Simulation summary

Pb<sub>2</sub>STe (R-3m) | LDA | calculated largest energy gap near the Fermi level: 0.460 eV | calculated ε(lowest unoccupied) − ε(highest occupied): 0.460 eV
phoenicochroite (CrPb<sub>2</sub>O<sub>5</sub>) | HSEsol | calculated largest energy gap near the Fermi level: 2.802 eV | calculated ε(lowest unoccupied) − ε(highest occupied): 2.802 eV; vs experimental value: CrPb2O5 (C2/m): band gap 2.2 eV (film, spectral photoconductivity)
GaAl<sub>5</sub>P<sub>3</sub>As<sub>3</sub> (P3m1), neutral Ga-on-Al antisite defect (site 3 of 5), 48-atom cell | HSE06@PBE | calculated largest energy gap near the Fermi level: 1.995 eV | calculated ε(lowest unoccupied) − ε(highest occupied): 1.995 eV
monoclinic NaOH (P2<sub>1</sub>/m), under +0.75% of biaxial strain in the (010) plane | HSE06@PBE | calculated largest energy gap near the Fermi level: 4.791 eV | calculated ε(lowest unoccupied) − ε(highest occupied): 4.791 eV
GaSBr (Pmmn) | HSE06@PBE | calculated largest energy gap near the Fermi level: 2.153 eV | calculated ε(lowest unoccupied) − ε(highest occupied): 2.153 eV
SiGe (P1) | HSE03 | calculated largest energy gap near the Fermi level: 0.950 eV | calculated ε(lowest unoccupied) − ε(highest occupied): 0.950 eV; vs experimental value: Si0.5Ge0.5 (alloy, amorphous): optical gap 1.43 eV (film, hydrogenated a-Si,Ge:H, about 50 at.% Ge, magnetron sputtered, Tauc plot)
HfZrSi<sub>2</sub>O<sub>8</sub> (I-4) | HSE06@PBE | calculated largest energy gap near the Fermi level: 6.392 eV | calculated ε(lowest unoccupied) − ε(highest occupied): 6.392 eV
SnSiO4 (Cmmm) | LDA | calculated largest energy gap near the Fermi level: 2.062 eV | calculated ε(lowest unoccupied) − ε(highest occupied): 2.062 eV
gray Se, substitutional P, 3.7% P | r2SCAN+D3(BJ) | calculated largest energy gap near the Fermi level: 0.534 eV | calculated ε(lowest unoccupied) − ε(highest occupied): 0.000 eV; vs experimental value: undoped Se (grey (trigonal), P3121): band gap 1.8 eV
WMoS<sub>3</sub>Se (P3m1), neutral O interstitial defect, 24-atom cell | LAK | calculated largest energy gap near the Fermi level: 0.697 eV | calculated ε(lowest unoccupied) − ε(highest occupied): 0.697 eV
Ba2ZrPbO6 (Fm-3m) | HSE06@PBE | calculated largest energy gap near the Fermi level: 4.047 eV | calculated ε(lowest unoccupied) − ε(highest occupied): 4.047 eV
GeSiO<sub>4</sub> (Cmmm), B dopant on a Si site, 1 in 4 | PBE (remark: doubtful: the moment doesn't fit the electron count, so bands are partly filled on this k-mesh) | calculated largest energy gap near the Fermi level: 2.514 eV | calculated ε(lowest unoccupied) − ε(highest occupied): 0.000 eV
Li<sub>16</sub>Nb<sub>2</sub>N<sub>8</sub>O (R-3), neutral interstitial O, 27-atom cell | PBE0@PBE | calculated largest energy gap near the Fermi level: 4.792 eV | calculated ε(lowest unoccupied) − ε(highest occupied): 4.792 eV
PbSiC2 (P-4m2), neutral Pb-on-Si antisite, 32-atom cell | PBE0 | calculated largest energy gap near the Fermi level: 2.528 eV | calculated ε(lowest unoccupied) − ε(highest occupied): 2.528 eV
HfZr2TiO8 (C222), N substituting for O (next to 1 Hf and 2 Zr), 12.5% N | PBE0 (remark: doubtful) | calculated largest energy gap near the Fermi level: 2.884 eV
K2Sn2O3 (I213) | HSE06@PBE | calculated largest energy gap near the Fermi level: 1.746 eV | calculated ε(lowest unoccupied) − ε(highest occupied): 1.746 eV